Simulation summary

compound & symmetry & case & functional & atomic volume [Å3/atom] & expt. \\
\hline
intermetallic NbPt & P6$_{3}$/mmc, No. 194 & - & PW91 & 19.5 & - \\
Ga2InP3 & P3m1 & - & PET-MAD-S 1.6 (machine-learned potential) & 22.0 & - \\
aluminum molybdenum carbide (AlMoC$_{2}$) & P$\bar{6}$m2, No. 187 & - & r²SCAN & 11.5 & - \\
hcp Tc & P63/mmc & - & LAK & 14.8 & volume 14.30 Å³/atom (diffraction) \\
strontium gallium tin hydride (SrGaSnH) & P3m1, No. 156 & biaxial ε$_{∥}$ = +1.6%, (0001) plane & PBEsol & 21.7 & unstrained SrGaSnH (P3m1): volume 22.59 Å³/atom (diffraction) \\
ordered Sc$_{0.5}$In$_{0.5}$N & P4/mmm, No. 123 & - & PET-OMAD-S (machine-learned potential) & 11.9 & - \\
sphalerite SeZn & - & - & LDA & 21.8 & volume 22.76 Å³/atom (diffraction) \\
intermetallic NiPtAl$_{2}$ & P4/mmm, No. 123 & - & PET-OMAD-S (machine-learned potential) & 13.1 & - \\